Computed values

1. YCa2SbO6 (R3): SG4 computed smallest direct gap 4.086 eV
2. Zn3SSe2 (Cmc21): HISS computed smallest direct gap 3.338 eV
3. zinc-blende aluminum monophosphide (F-43m, No. 216), -2.4% (111) biaxial strain, out-of-plane dimension fixed: r²SCANh computed smallest direct gap 4.556 eV; vs expt.: unstrained AlP (F-43m): smallest direct gap 3.62 eV (experimental value from Madelung's handbook)
4. Cd2YBiO6 (R3): HSE computed smallest direct gap 2.583 eV